Within PBEsol, CuGaCl4 [I-4, tetragonal] (biaxial ε_∥ = +2%, (001) plane) is found to have a calculated smallest direct gap of 2.080 eV.
Within HSE06, ZrCu2Ga [Fm-3m, cubic] (-0.75% uniaxial deformation along [111]) is found to have a frequency of the lowest Γ-point optical mode (negative values denote imaginary frequencies) of 142.2 cm^-1.
AuGaS2 [P42/m, tetragonal] was studied in PBEsol, where its second-order elastic constant C13 equals 6.48 GPa, its second-order elastic constant C33 equals 61.28 GPa, its second-order elastic constant C44 equals 4.72 GPa, its isotropic Poisson ratio (VRH) equals 0.228, its longitudinal acoustic velocity (polycrystalline average) equals 1.805 km s⁻¹ and its polycrystalline shear wave velocity equals 1.072 km s⁻¹.
Within MACE-MPA-0 (machine-learned potential), V2AlC MAX phase [P63/mmc] (-1% biaxial strain in the (11-20) plane) is found to have a frequency of the lowest Γ-point optical mode (negative values denote imaginary frequencies) of 107.0 cm^-1.
Ga3AlP2Bi2 [R3m, rhombohedral] was studied in SG4, where its ΔH_f equals 0.00 eV per atom.
CdZnSe2 [Cm] was studied in HSE06 (remark: without LO-TO splitting), where its highest Γ-point phonon frequency equals 208 cm^-1.
Al3As2Sb [Pmn21, orthorhombic] was studied in PET-MAD-S 1.6 (machine-learned potential), where its frequency of the lowest Γ-point optical mode (negative values denote imaginary frequencies) equals 56.37 cm^-1, its isotropic average of the lattice thermal conductivity tensor at 300 K equals 30.34 W/(m·K) and its isotopically pure lattice thermal conductivity κ_pure at 300 K, averaged over x, y and z equals 30.71 W/(m·K).
Within PBEsol, SrZnPd2Ga [I-4m2, tetragonal] is found to have a ΔH_f of -0.58 eV per atom.
Hf3TaAl2 [P-3m1, trigonal] was studied in PET-OMAD-S (machine-learned potential), where its atomic volume equals 18.7 Å^3/atom.
Within HSE06+D3, InSBr [Pmn21, orthorhombic] is found to have a calculated smallest direct gap of 2.783 eV.
VPdNi [P-6m2] was studied in HSE06 (remark: without LO-TO splitting), where its highest Γ-point phonon frequency equals 263 cm^-1.
Measurements on unstrained FeB (beta-FeB type, Pnma) find a saturation moment per atom of 0.55 μB (4 K, magnetometry). FeB [Cmcm] (+6.75% shear strain between [100] and [001]) was studied in rVV10+SOC, where its net spin moment equals 0.72 μB/atom.